First-principles data

DFT (PBE) predicts that WMoN2 [P-6m2] has a formation energy of -0.23 eV/atom.
PET-OMat-S (machine-learned potential) predicts that shandite-type Ni3Sn2S2 [R-3m] (+1.5% biaxial strain in the (0001) plane) has a strain energy of 2.340 meV per atom and an average in-plane stress (tensile positive) of 1.371 GPa.
DFT (PBEsol) predicts that TiTaCu2 [P-6m2] has a lowest q = 0 optical phonon frequency ν_opt (minus sign if imaginary) of 67.04 cm^-1.
DFT-LDA predicts that Ti2VC3 [I4/mmm] (remark: without LO-TO splitting) has a highest optical phonon frequency at Γ of 716 cm^-1.
DFT (PBEsol) gives Al2PSb [P-4m2] (uniaxial strain ε = +2.4% along [110]) a lowest q = 0 optical phonon frequency ν_opt (minus sign if imaginary) of 90.35 cm^-1, a directionally averaged lattice thermal conductivity κ_L at room temperature of 32.64 W/mK, a lattice thermal conductivity κ_⊥ (normal to c) at room temperature of 36.66 W/mK, a κ_L,c(300 K) of 24.60 W/mK and a Tr(κ_L)/3 at room temperature with zero isotopic mass variance of 33.47 W/mK.
Experiment gives unstrained TiH2 (Fm-3m) a band gap of 0 eV (metallic, no gap). DFT (PBEsol) predicts that tetragonal TiH2 (+2.25% [001]/[110] shear strain) has a theoretical band gap of 0.00 eV.
DFT (PBEsol) predicts that NaLi2Sb [Fm-3m] has an a of 6.774 Å, a theoretical density of 3.389 g/cm³ and an average nearest-neighbour interatomic distance of 2.933 Å.
Measurements on unstrained BAs (F-43m) find a volume of 13.63 Å³/atom (diffraction). PET-OMAD-S (machine-learned potential) gives zinc-blende BAs ((001) in-plane biaxial strain of +1.5%) a V/N of 13.9 Å³ per atom.
LAK predicts that MgZnTe2 [R3m] has a formation energy of -0.78 eV/atom.
DFT-LDA predicts that K7NaS4 [P-43m] has a formation energy of -1.17 eV/atom.
r²SCAN+rVV10 predicts that Ge2SiC [P-4m2] ((001) in-plane biaxial strain of +1.5%) has a V/N of 16.7 Å³ per atom.
DFT-LDA gives Y3PbC [Pm-3m] a lowest q = 0 optical phonon frequency ν_opt (minus sign if imaginary) of 91.77 cm^-1.